r2SCAN meta-GGA predicts that the (001) face of FeSi-type RuSi (P213) (4.7 Å thick layer) has a work function of 4.54 eV.
LDA (VWN) gives ReSTe (P63mc) a density of states within about 0.2 eV of the Fermi level of 0.762 states/eV per atom.
HSE03 predicts that TlAlSe2 (I4/mcm) has a theoretical band gap of 0.78 eV.
PBE+D3 predicts that the Sb_Se defect in GeSSe (P3m1) (on 1 of 9 sublattice sites) (remark: doubtful: it includes the strain energy of another functional's geometry) has a substitution energy of -0.17 eV.
r²SCAN+D3(BJ) gives a sheet of SnZnSe2 (R3m) (1 layer) a cleavage energy of 0.32 J/m².
SCAN predicts that hcp Co (P63/mmc) (under -1.2% of biaxial strain in the (0001) plane) has a density of states within about 0.4 eV of the Fermi level of 0.803 states/eV per atom, a spin polarisation near the Fermi level of -69.22 % and a largest spin moment on one atom of 1.738 μB. In the lab, unstrained Co (P63/mmc) shows an ordered moment of 1.71 μB (powder, for Co).
r2SCAN meta-GGA predicts that the Pb_Ga defect in CdInGaSe4 (I-4) (on 1 of 5 sublattice sites) (remark: doubtful) has a net spin moment of the cell of 0.995 μB.
MACE-MPA-0 (machine-learned potential) gives MnVP2 (Pmn21) a formation energy of -0.66 eV per atom.
DFT (PBEsol) predicts that the (010) face of ScIn2Cu3O6 (C2/m) (14.8 Å thick layer) has a theoretical band gap of 0.69 eV.
r2SCAN meta-GGA predicts that L10 NiFe (remark: doubtful: it includes the strain energy of another functional's geometry) has a formation energy of -0.10 eV per atom.
DFT-LDA predicts that an ultrathin sheet of paraguanajuatite (Bi2Se3) (N = 2 layers) has an ionization potential of 5.68 eV.
PBE+D3(BJ) gives an ultrathin sheet of MoSe2 (P21/m) (1L nanosheet) a work function of 5.03 eV. Experimentally, MoSe2 (hexagonal monolayer, P63/mmc) has a work function of 4.27 eV (monolayer, 300 K, UPS secondary electron onset).